DFT (PBEsol) run on GeNiPdSi [P4mm, no. 99] finished: volume = 13 Å³ per atom
DFT (PBEsol) run on Cd2O4S [P2/c, no. 13] finished: hole mass (harmonic mean over directions) = 0.585 m_e
PET-MAD-S 1.6 (machine-learned potential) run on zirconium nickel tin half-Heusler, ε_biax = +2% in the (001) plane finished: volume = 20 Å³ per atom [measured: unstrained ZrNiSn (F-43m): volume 18.91 Å³/atom (diffraction)]
WC run on HfMoGe2 [Pmmn], on the lattice of HfTiGe2 finished: density of states within about 0.4 eV of the Fermi level = 0.643 states/eV per atom
DFT (r2SCAN) run on iron monoaluminide [Pm-3m, no. 221], ε_biax = +2.4% in the (001) plane finished: net magnetic moment = 0.9 μB per atom
PET-OMat-S (machine-learned potential) run on C40 VSi2 [P6422], -1.5% uniaxial strain along [11-20] finished: energy relative to the unstrained cell = 2.882 meV/atom, uniaxial stress, positive in tension = -4.996 GPa
revPBE+D3(BJ) run on silicon disulfide, 2D form, in the GeS2 lattice finished: electron affinity = 3.9 eV
DFT (LDA) run on cubic scandium dodecaboride, ε_biax = -2.25% in the (110) plane finished: density of states within about 0.4 eV of the Fermi level = 0.078 states/eV per atom